| Formula | Symmetry | Case | Functional | Result | measured |
|---|---|---|---|---|---|
| SrPb3Mn4O4(BO3)4 | No. 6 | - | r2SCAN+U | mass density 5.99 g/cm3; E_compound − E_competing phases 3 meV atom⁻¹ | - |
| Cs3ScCl6 | Fm-3m | - | PBE | atomic volume 38.6 Å3/atom | volume 34.44 Å³/atom (293 K, diffraction) |
| Na2GeWO6 | P21/c | - | r2SCAN | formation energy from the elements -2.13 eV per atom | - |
| Li2Ce2Si3 | Cmcm | - | PBE | magnetic moment 0.17 μB per atom | - |
| U2Pt2Sn | No. 127 | spin-restricted | r2SCAN | formation energy from the elements -0.50 eV per atom | - |
| MgCoGa2 | No. 62 | - | PBE | formation energy from the elements -0.28 eV per atom | - |
| Li2CdGeO4 | No. 31 | - | r2SCAN | formation energy from the elements -1.94 eV per atom | - |
| SrSb | No. 194 | - | r2SCAN | formation energy from the elements -1.15 eV per atom | - |